Simulation summary

crystal & symmetry & system & method & result & experimental value \\
\hline
Cs$_2$Pt$_3$S$_4$ & Fmmm & - & DFT (PBE) & volume 28.7 Å3/atom & volume = 26.22 Å³/atom (diffraction) \\
Ba$_7$Gd$_2$O$_{10}$ & R-3m & - & HSE06 hybrid DFT & net magnetization 0.00 μB per atom & - \\
Zr$_2$H & P-3m1 & - & r2SCAN meta-GGA & enthalpy of formation -0.24 eV atom⁻¹ & - \\
LiWCl$_6$ & R3 & - & HSE06 hybrid DFT & calculated energy gap 1.15 eV & - \\
PrThSbSe & R3m & - & r2SCAN+rVV10 & volume 29.4 Å3/atom & - \\
BaV$_2$F$_6$ & P6$_3$/mcm & - & r2SCAN meta-GGA & net magnetization 0.00 μB per atom & - \\
CsPt3In4 & P4/mmm & no spin & r2SCAN meta-GGA & shear modulus 15 GPa; Young's modulus of elasticity 35 GPa & - \\
Cu2BeSiSe4 & Pc & - & r2SCAN meta-GGA & volume 19.7 Å3/atom & - \\
SmPtP & P-6m2 & - & r2SCAN meta-GGA & enthalpy of formation -1.52 eV atom⁻¹ & - \\
FeTiCl$_5$ & C2/m & - & r2SCAN+U+rVV10 & site magnetic moment (max.) 3.59 Bohr magnetons; magnetisation μ$_{0M}$ 0.00 T; lowest energy among non-FM spin configurations, referenced to FM -5 meV per magnetic atom & - \\
YCoNi & Imma & - & r2SCAN meta-GGA & enthalpy of formation -0.21 eV atom⁻¹ & - \\
chalcopyrite silver gallium ditelluride & - & - & HSEsol & net magnetization 0.00 μB per atom & - \\